Computed values

* TiNbCu2 [P4mm]: SevenNet-0 (machine-learned potential) elastic constant C44 49.45 GPa, Poisson's ratio (Hill average) 0.421
* α-quartz SiO2 [P3221], -0.5% biaxial strain in the (0001) plane: Vashishta (force field) volume 12.5 Å³/atom; vs measured: unstrained SiO2 (P3221): volume = 12.56 Å³/atom (diffraction)
* monoclinic WTa3Si2Ge2 [No. 6]: SevenNet-0 (machine-learned potential) (remark: doubtful: it relaxed to a cell whose proportions differ from the given one's by over 8%) energy of formation -0.31 eV/atom
* orthorhombic ordered W0.75Mo0.25O3 [No. 25], -1.6% (001) biaxial strain: GGA-PBE lattice constant a 5.262 Å, lattice constant b 10.53 Å, lattice constant c 4.113 Å, density 6.117 g/cm³, mean distance to the nearest neighbour 1.816 Å, shortest distance from W to its first shell of neighbours 1.753 Å
* MgZnS2 [Cm]: HSE06@PBE computed band gap 3.93 eV
* hexagonal InTe [No. 194]: LDA (remark: doubtful: the gap is so narrow that the bands may be crossed or inverted) computed smallest direct gap 0.133 eV; vs measured: InTe (P63/mmc): band gap = 1.8 eV (film, 2 layers, scanning tunnelling spectroscopy)
* rhombohedral ZnPbSSe [No. 160]: revPBE hole mass (harmonic mean over directions) 0.517 m_e
* CrSBr, sheet, -1.2% uniaxial strain in its plane, at right angles to a shortest lattice vector: r²SCAN ionization energy 6.54 eV